Formula & Symmetry & Case & Method & Result & observed \\
\hline
KSmS2 & R-3m & Ce substituting for Sm, 1 in 7 & GGA-PBEsol & lattice constant a 4.115 Å; lattice constant c 21.59 Å; mean distance from the doped site to its 6 nearest neighbours 2.730 Å; change in volume per atom 0.456 % & - \\
Ta$_2$NbV$_2$N$_5$ & P3m1 & - & r²SCAN & lattice constant a 2.874 Å; lattice constant c 13.91 Å & - \\
In$_6$NAs$_5$ & Cm & Se substitutional on As (site 2 of 3), 1 in 15 & GGA-PBEsol & lattice constant a 7.212 Å; lattice constant b 12.56 Å; lattice constant c 7.185 Å; mean distance from the doped site to its 4 nearest neighbours 2.731 Å; change in volume per atom 0.692 % & - \\
AgNi$_2$IO$_6$ & R3 & - & GGA-PBEsol & lattice constant a 5.288 Å; lattice constant c 13.53 Å & - \\
monoclinic Sc$_2$O$_3$ & - & Pb substitutional on Sc (site 3 of 3), 1 in 12 & r²SCAN & lattice constant a 13.35 Å; lattice constant b 3.229 Å; lattice constant c 8.079 Å; mean distance from the doped site to its 6 nearest neighbours 2.316 Å; change in volume per atom 3.183 % & - \\
4H-ZnS & - & Br substitutional on S (site 1 of 2), 1 in 16 & r²SCAN & lattice constant a 3.846 Å; lattice constant c 12.58 Å; change in volume per atom 2.929 % & - \\
Cs$_2$PbTe$_2$ & C2/c & P substitutional on Te, 1 in 12 & r²SCAN & lattice constant a 11.38 Å; lattice constant b 15.68 Å; lattice constant c 7.804 Å; mean distance from the doped site to its 2 nearest neighbours 2.697 Å; change in volume per atom -1.946 % & - \\
KAuSe & Cmcm & - & r²SCAN & lattice constant a 6.511 Å; lattice constant b 8.130 Å; lattice constant c 6.803 Å & a = 6.494, b = 8.107, c = 6.672 Å (diffraction, on the paper's own axes) \\